DFT results

DFT-PBE predicts that rhombohedral Na2PdO6 (R-3) has a volume of 12.0 Å3/atom.

r²SCAN+D3(BJ) predicts that trigonal CdHgTe2 (P3m1) has a volume of 34.7 Å3/atom.

DFT-PBEsol gives monoclinic Mg2CdCaSe4 (Cm) (+1% equibiaxial strain in (001)) a volume of 28.8 Å3/atom.

DFT-PBEsol predicts that barite-type PbCrO4 has a volume of 15.1 Å3/atom. As measured, PbCrO4 (Pnma) has a volume of 14.40 Å³/atom (diffraction).

DFT (LDA) predicts that cubic Ba4Zr3TaO12 (Im-3m) has a volume of 14.1 Å3/atom.

MACE-MPA-0 (machine-learned potential) predicts that rhombohedral CuGaC2O6 (R-3) has a volume of 10.1 Å3/atom.

DFT-PBEsol gives rhombohedral Ga4PAs2Sb (R3m) a volume of 23.4 Å3/atom.

PET-OMat-S (machine-learned potential) gives monoclinic RuPt2NiGe4 (Pm) (-3% [010] uniaxial strain) a volume of 15.6 Å3/atom.

SevenNet-l3i5 (machine-learned potential) predicts that hexagonal TiMoN2 (P63/mmc) (pressure: 8 GPa) has a volume of 9.7 Å3/atom.

DFT-PBE predicts that MgCdSe2 (R3m) has a volume of 28.2 Å3/atom.

DFT-PBE gives cubic CsRbPtCl6 (F-43m) a volume of 31.3 Å3/atom.

DFT (LDA) predicts that trigonal Cd3Zn3S5Se (P3m1) (+1% [11-20] uniaxial strain) has a volume of 22.0 Å3/atom.